crystal & symmetry & case & functional & remark & result & experiment \\
\hline
AlBN2 & R3m & - & PBEsol & - & elastic stiffness constant C33 672.9 GPa; elastic stiffness constant C44 120.4 GPa; Voigt-Reuss-Hill Poisson ratio ν_VRH 0.264; Vickers hardness (empirical model) 21.34 GPa; v_L (polycrystal) 11.51 km s⁻¹; polycrystalline shear wave velocity 6.514 km s⁻¹ & - \\
InGaAlN3 & P3m1 & biaxial ε_∥ = -0.8%, (0001) plane & PBEsol & - & computed direct band gap 0.772 eV & - \\
fluorite-type AuGa2 & - & - & PET-MAD-S 1.6 (machine-learned potential) & - & bulk modulus B_0 88 GPa & - \\
Ca2Si & Fm-3m & - & PBE & - & volume 30.8 Å³ per atom & - \\
AgCuAl2 & Fm-3m & - & PBEsol & - & electronic density of states near the Fermi level (within about 0.2 eV) 0.387 states/eV per atom; ⟨v_F⟩ 8.901 10⁵ m/s & - \\
hcp Mg & P6_3/mmc & - & PBEsol & - & electronic density of states near the Fermi level (within about 0.2 eV) 0.405 states/eV per atom; ⟨v_F⟩ 9.210 10⁵ m/s; isotropic shear modulus μ (Hill approximation) 19.53 GPa; Hill-averaged Young's modulus 50.06 GPa; elastic stiffness constant C11 62.44 GPa; elastic stiffness constant C12 27.35 GPa & shear modulus 16.5 GPa (cast), Young's modulus 45 GPa (soft), C11 59.43 GPa (single crystal, 298 K, adiabatic, ultrasonic pulse), C12 25.61 GPa (hcp, single crystal, 300 K) \\
ordered Ta0.5Nb0.5C & P-4m2 & - & PBEsol & - & electronic density of states near the Fermi level (within about 0.2 eV) 0.420 states/eV per atom; ⟨v_F⟩ 6.055 10⁵ m/s; isotropic shear modulus μ (Hill approximation) 75.30 GPa; Hill-averaged Young's modulus 203.5 GPa; elastic stiffness constant C11 333.5 GPa; elastic stiffness constant C12 168.9 GPa & - \\
211 MAX phase Nb2AlC & - & - & r2SCAN & - & ρ(300 K) 16.1 μΩ cm & resistivity 29 μΩ cm (300 K) \\
γ-MoC & - & under 10 GPa & PBEsol & - & volumetric change -2.521 % & - \\
luzonite-type In0.25Ga0.75P & P-43m & - & PBEsol & - & volume 21.3 Å³ per atom & - \\
MgNiAs & F-43m & - & LDA & - & elastic stiffness constant C44 47.27 GPa; Voigt-Reuss-Hill Poisson ratio ν_VRH 0.317; v_L (polycrystal) 5.481 km s⁻¹; polycrystalline shear wave velocity 2.840 km s⁻¹; Debye temperature from elastic constants 383.0 K & - \\
BiH3 & Pm-3m & - & LDA & - & formation energy 0.30 eV atom⁻¹ & - \\
InAl2P2As & I-4m2 & +3% biaxial strain in the (001) plane & GW (G0W0 from PBE) & - & computed direct band gap 2.213 eV & - \\
delta-Al3Ni2 & P-3m1 & +3% uniaxial strain along [0001], other dimensions held & WC & - & electronic density of states near the Fermi level (within about 0.2 eV) 0.264 states/eV per atom & - \\
alpha-rhombohedral B & - & biaxial ε_∥ = -2.4%, (10-10) plane & LDA & - & m_e* 2.52 m_e & unstrained B (β-rhombohedral, R-3m): electron mass 4.5 m_e \\
L11 PtCu & R-3m & +1.5% uniaxial strain along [0001] & PBEsol & - & strain averaged over the two transverse directions -0.389 % & - \\
NaNCO & R3m & biaxial ε_∥ = +2%, (0001) plane & r2SCAN & - & volume 14.2 Å³ per atom & unstrained NaNCO (R3m): volume 13.93 Å³/atom (diffraction) \\
2H-SnS2 & P-3m1 & biaxial ε_∥ = -1%, (0001) plane & B3LYP & - & computed bandgap energy 2.55 eV & SnS2 (P-3m1): band gap 2.28 eV (single crystal, p-type, halogen-free vapor transport, 5% excess sulfur) \\
CaGaSiH & P3m1 & - & HSE06 & - & computed bandgap energy 0.62 eV & - \\
LaAlGe & I4_1md & under 0.5 GPa & PBEsol & - & lattice parameter along the a axis 4.299 Å; lattice parameter c 14.72 Å; mass per unit volume 5.824 g cm⁻³; mean nearest-neighbor separation 2.721 Å; minimum distance from Al to its nearest neighbors 2.453 Å; longest Al–neighbour distance in the first coordination sphere 2.475 Å & LaAlGe (tetragonal, ordered alpha-ThSi2 derivative, I41md) at ambient pressure: a = 4.339, c = 14.821 Å (single crystal, 300 K, powder XRD) \\
alpha-Zr2N2S & - & biaxial ε_∥ = +3%, (0001) plane & PBEsol & - & bulk modulus B_0 140 GPa & - \\
wurtzite InN & - & - & r2SCAN+D3(BJ) & - & volume 15.5 Å³ per atom & volume 15.39 Å³/atom (diffraction) \\
B2 PdIn & - & - & r2SCAN & - & electron-phonon coupling constant λ 0.491; electronic mean free path ℓ at 300 K 9.515 nm & - \\
Ga3P2Sb & I-4m2 & - & TASK & - & hole effective mass m_h* harmonically averaged over directions 0.192 m_e & - \\
BSb & F-43m & - & PET-OMAD-S (machine-learned potential) & - & isotropic shear modulus μ (Hill approximation) 70.95 GPa; Hill-averaged Young's modulus 171.8 GPa; elastic stiffness constant C11 167.8 GPa; elastic stiffness constant C12 64.51 GPa; elastic stiffness constant C44 87.74 GPa; maximum zone-centre phonon frequency ω_max of the modelled cell 627.7 cm-1 & - \\
TaVMoP3 & P3m1 & - & PBEsol & - & wavenumber of the lowest-lying optical phonon at the Brillouin zone centre (negative if imaginary) 148.3 cm-1; phonon-limited in-plane resistivity ρ_ab at 300 K 20.95 μΩ cm; phonon resistivity ρ_ph parallel to c at T = 300 K 27.08 μΩ cm; electron-phonon coupling constant λ 0.255; electronic mean free path ℓ at 300 K 8.659 nm & - \\
TiAgAl2 & P-6m2 & - & PET-OMat-S (machine-learned potential) & without LO-TO splitting & highest phonon wavenumber at q = 0 (without LO–TO splitting) 318 cm-1 & - \\
BeHgZnTe3 & P3m1 & - & PET-OMAD-S (machine-learned potential) & - & volume 28.0 Å³ per atom & - \\
LuCd & Pm-3m & on the lattice of LuZn & optB88-vdW & - & computed bandgap energy 0.00 eV & - \\
zincblende CdS & - & - & PBEsol+D3 & - & m_e* 0.13 m_e & CdS (wurtzite, P63mc): electron mass 0.21 m_e (300 K) \\
K2CdCl4 & I4/mmm & - & PBEsol & - & m_e* 0.49 m_e & - \\
rock-salt SrSe & Fm-3m & at 4 GPa & PBE0 & - & computed direct band gap 4.615 eV & SrSe (NaCl type, Fm-3m) at ambient pressure: smallest direct gap 4.47 eV (single crystal, 2 K, direct gap at X point) \\